DFT results

MoO3-II in P21/m, #11, H at the O position (site 2 of 3), 1 in 24 | rev-vdW-DF2 (remark: doubtful: the moment doesn't fit the electron count, so bands are partly filled on this k-mesh) | net spin moment of the cell: 0.554 μB | largest spin moment on one atom: 0.132 μB
RuAg2 in Fm-3m, (111) surface, 14.4 Å film | PBE | density of states at the Fermi level: 0.846 states/eV per atom | spin polarisation near the Fermi level: -67.57 % | largest spin moment on one atom: 1.786 μB
zinc-blende Si0.5Ge0.5(110), 15.9 Å film, hydrogen-capped | LDA | electron affinity: 3.4 eV
AlIn3SbAs3 in R3m, #160, neutral Sb on the Al site, 32-atom cell | PBEsol | mean outward shift of the defect site's first shell of neighbours: 0.226 Å | largest shift of a host atom: 0.331 Å
CuPt-ordered Al0.5Ga0.5As(11-20) in R3m, #160, 10.2 Å film | PET-OMat-S (machine-learned potential) | surface energy: 0.6 J/m2
In2S3 in R-3c, (0001) surface, 11.6 Å film | HSE06@PBE | electron affinity: 5.7 eV
Al2CS in R-3m | PET-OMAD-S (machine-learned potential) | lowest optical phonon at the zone centre (negative if imaginary): 105.4 cm⁻¹
MnAu4(110) in I4/m, #87, 9.1 Å film | PBEsol (remark: doubtful: the result may have an error that comes from the set-up or the analysis) | largest spin moment on one atom: 3.985 μB
Si4C in Cm, #8 | GFN1-xTB (tight binding) | density of states within about 0.4 eV of the Fermi level: 0.089 states/eV per atom
anatase-type ZrO2 | r2SCAN | calculated widest gap near the Fermi level: 4.493 eV | calculated gap between filled and empty levels: 4.493 eV [experiment: ZrO2 (P21/c): band gap = 5.5 eV]
HfTi2 in P-6m2, (11-20) surface, 7.0 Å film | PBEsol | work function: 4.4 eV
KCl, (110) film, about 11 Å thick | RPBE | electron affinity: 1.4 eV
AgCu in P4/nmm, Cd substituting for Cu, 12.5% Cd | PBEsol (remark: doubtful: the k-mesh, or the interpolation on it, may be too coarse) | density of states within about 0.4 eV of the Fermi level: 0.264 states/eV per atom
Ti2Pt2AlAs in Pmn21, neutral As-on-Al antisite, 24-atom cell, from the pure elements | PBEsol | formation energy: 0.3 eV
CrOCl in Pmmn, #59, 2D sheet, 3 layers | LDA+U | largest spin moment on one atom: 2.947 μB
Ru3Ga4 in C2/m, #12 | PBE | density of states within about 0.2 eV of the Fermi level: 0.747 states/eV per atom
HfTiSe2Te2 in P3m1, #156 | r2SCAN+D3(BJ) | lattice constant a: 3.758 Å | lattice constant c: 12.87 Å
NaTaS2O in P4/mmm, #123 | PBE | volume: 19 Å³/atom
Si5C(100) in I-4m2, #119, 7.1 Å film, hydrogen-capped | PBE | ionization potential: 4.0 eV
HfTaN2 in P-6m2, neutral N interstitial, 36-atom cell | SCAN | density of states within about 0.4 eV of the Fermi level: 0.284 states/eV per atom
ordered AlSe0.625S0.375 in P3m1, #156, Sn at the Al position (site 5 of 8), 1 in 24 | r2SCAN+D3(BJ) | calculated widest gap near the Fermi level: 1.140 eV | calculated gap between filled and empty levels: 0.000 eV
ordered Ge0.5Si0.5O2 in C2, #5, Ga at the Si position, 1 in 6 | PBE+D3 | calculated widest gap near the Fermi level: 3.838 eV | calculated gap between filled and empty levels: 0.017 eV
HfSiC2 in P63mc, #186 | PET-OMat-S (machine-learned potential) | elastic constant C44: 21.84 GPa
TaNb2CN2 in Immm, #71, Hf at the Nb position, 25% Hf | RPBE | density of states within about 0.4 eV of the Fermi level: 0.374 states/eV per atom
In2Al5GaO12 in P1 | PBE (remark: doubtful) | hole mass (harmonic mean over directions): 3.106 m_e
chalcopyrite AgGaS2(110), 8.2 Å film | r2SCAN+D4 | electron affinity: 4.0 eV
rh-In2O3 | optB88-vdW | calculated band gap: 1.0 eV [experiment: band gap = 3.0 eV (corundum type, approximate)]
TaSnSe4 in P2/m, #10, neutral vacancy on the Se sublattice (next to 1 Sn and 2 Ta), 24-atom cell, from the pure elements | MACE-MPA-0 (machine-learned potential) (remark: doubtful: it includes the strain energy of another functional's geometry) | formation energy: 1.5 eV
Sn2Ge7Si3 in P3m1, #156, In at the Sn position (next to 4 Ge), 25% In | PBE (remark: doubtful) | net spin moment of the cell: 0.343 μB | largest spin moment on one atom: 0.111 μB
LaLu3Te12, sheet | PBE | work function: 4.8 eV
Sc5InN6 in Cmmm, #65 | MACE-MPA-0 (machine-learned potential) | lowest optical phonon at the zone centre (negative if imaginary): 152.3 cm⁻¹
FePS3 in C2/m, #12, 2D sheet, 2 layers | LDA | magnetic moment: 0.7 μB/atom